Computed values

compound	space group	theory	remark	result	measured
MgSnN2	I-42d	HSE06	-	volume 13.8 Å³ per atom	-
monoclinic Hg2MoO4·H2O	P2_1, no. 4	r2SCAN	-	formation enthalpy -1.25 eV atom⁻¹	-
monoclinic RbBrCl4	C2/m, no. 12	r2SCAN+rVV10	-	density 2.80 g/cm^3; signed distance to the hull of all other phases (positive above) 26 meV per atom; E_coh per atom 2.15 eV atom⁻¹	-
tetragonal CaZnGeH	P4/nmm, no. 129	r2SCAN	-	plasma energy ħω_p (r2SCAN) 4.73 eV; ρ(300 K) for 8 nm × 8 nm wire from r2SCAN 30.2 μΩ·cm; ρ_ph(77 K) from Ziman's resistivity formula 4.09 μΩ·cm; temperature coefficient of the phonon-limited resistivity at 300 K in r2SCAN 0.38 % per K; electron transport lifetime τ_tr at 300 K (Drude model, r2SCAN) 9.3 fs; ratio of the largest to the smallest principal resistivity calculated with r2SCAN 3.17	-
CuAlO2	Fd-3m	r2SCAN, harmonic	-	minimum optical phonon frequency at q = 0 (r2SCAN, imaginary given as negative) -94 cm⁻¹; ω_max(Γ) (r2SCAN, no LO-TO splitting) 653 cm⁻¹; r2SCAN minimum phonon frequency ω_min over cell-doubling modes (< 0 if imaginary) -85 cm⁻¹; largest-magnitude imaginary frequency in the r2SCAN phonon spectrum (shown as negative, 0 if none) -94 cm⁻¹; highest frequency in the r²SCAN phonon dispersion 695 cm⁻¹	CuAlO2 (rhombohedral delafossite, R-3m): highest zone-centre phonon 767.2 cm⁻¹ (Raman spectroscopy)
Ti2MoIr	Fm-3m	r2SCAN	-	formation enthalpy -0.68 eV atom⁻¹	-
rhombohedral Ti2Al6SiC	R-3m, no. 166	r2SCAN	-	volume 15.2 Å³ per atom	-
rhombohedral NaVO3	R-3, no. 148	PBEsol	without LO-TO splitting	highest Γ-point phonon frequency 827 cm⁻¹	-
trigonal MgThN2	P3m1, no. 156	r2SCAN+rVV10	-	hole effective mass in the heaviest direction 0.93 m_e; splitting between the top two valence bands at the VBM 0.55 eV; smallest vertical gap to the next band up among states near the conduction band edge 1.51 eV; smallest separation ΔE_min to the next band for near-edge hole states 0.37 eV; splitting between the spin-up and spin-down conduction band minima 0.00 eV; absolute VBM offset between spin channels 0.00 eV	-
orthorhombic Sr3PbS4	Pmmm, no. 47	r2SCAN	-	m_e* 0.28 m_e	-
cubic K3Sc2V3O12	P2_13, no. 198	HSE06	-	calculated VBM–CBM gap 4.96 eV	-
tetragonal BaMg4Ge2	P4_2/mnm, no. 136	r2SCAN+rVV10	-	density 3.76 g/cm^3; E_coh per atom 2.91 eV atom⁻¹; density of states at the Fermi energy 0.357 per eV per atom	-
hexagonal Cs2KAs	P6_3/mmc, no. 194	HSE06	-	calculated VBM–CBM gap 0.67 eV	-
tetragonal Hg2(CN)Cl	P4/nmm, no. 129	r2SCAN+rVV10	-	density 5.62 g/cm^3; E_coh per atom 2.92 eV atom⁻¹	-
rhombohedral Ca3Ni6RuB2	R-3m, no. 166	r2SCAN	-	hyperbolic window width ΔE 0.00 eV; C*_ab 6; L* 78; a* 4; b* color value (+ yellow, − blue) 4; plasma energy (minimum over polarisation directions) 2.57 eV	-
tetragonal LiScHf2N4	I-4m2, no. 119	PBEsol, Reuss's bound at 300 K	-	PBEsol-calculated K_Reuss at 300 K 203 GPa	-
tetragonal Ba2UO2I2F4	I4/mmm, no. 139	an independent-particle absorption spectrum (r2SCAN, shifted to HSE06's gap)	by direct transitions alone, 0.09 eV above the indirect gap	photon energy at α = 1 × 10⁴ cm⁻¹ 3.16 eV	-
antifluorite Rb2S	Fm-3m	r2SCAN	-	calculated smallest valence-to-conduction band separation at the same k-point 2.73 eV	-
orthorhombic CuPO2F2	Cmcm, no. 63	HSE06	-	calculated smallest valence-to-conduction band separation at the same k-point 3.82 eV	-
tetragonal MgAl2S4	I-4, no. 82	r2SCAN	-	density 2.21 g/cm^3; signed distance to the hull of all other phases (positive above) 6 meV per atom; E_coh per atom 4.35 eV atom⁻¹	-
tetragonal BaTa2Nb2O6	P4/mmm, no. 123	r2SCAN	-	volume 13.0 Å³ per atom	-
rhombohedral BaTi2SnO6	R3m, no. 160	r2SCAN, of the electrons alone, at long wavelengths	-	refractive index n 2.459; refractive index anisotropy (Δn) 0.247	-
CuPS	Pnma	r2SCAN	-	density 4.05 g/cm^3; signed distance to the hull of all other phases (positive above) 3 meV per atom; E_coh per atom 3.71 eV atom⁻¹	-
trigonal BaCu2	P-3m1, no. 164	r2SCAN	-	density 5.44 g/cm^3; E_coh per atom 3.19 eV atom⁻¹; density of states at the Fermi energy 0.569 per eV per atom	-
tetragonal SrTlIn2	P4/mmm, no. 123	r2SCAN+rVV10	-	density 7.69 g/cm^3; signed distance to the hull of all other phases (positive above) 106 meV per atom; E_coh per atom 2.76 eV atom⁻¹; density of states at the Fermi energy 0.48 per eV per atom	-
TlCu2TaS4	Ama2	r2SCAN+rVV10	-	hole effective mass in the heaviest direction 4.56 m_e; splitting between the top two valence bands at the VBM 0.57 eV; smallest vertical gap to the next band up among states near the conduction band edge 0.04 eV; smallest separation ΔE_min to the next band for near-edge hole states 0.09 eV	-
Pd2SCl2	I41/amd	HSE06	-	calculated smallest valence-to-conduction band separation at the same k-point 2.51 eV	-
PtIrO4	Cmmm	PBEsol	-	formation enthalpy -0.70 eV atom⁻¹	-
MgAlS4	P-1	r2SCAN	-	magnetic moment per atom 0.00 Bohr magnetons per atom	-
rhombohedral Ba2BN2Cl	R-3m, no. 166	r2SCAN+rVV10	-	formation enthalpy -1.72 eV atom⁻¹	-
Li2TiMoSi4	P4/mmm	r2SCAN	-	highest zone-centre vibrational wavenumber excluding the longitudinal-optical (LO) shift 531 cm⁻¹; frequency of the lowest-lying optical mode 156 cm⁻¹; r.m.s. frequency √⟨ω²⟩ of the vibrational modes 319 cm⁻¹	-
YbNiGeF	P4/nmm	r2SCAN	-	formation enthalpy -1.87 eV atom⁻¹	-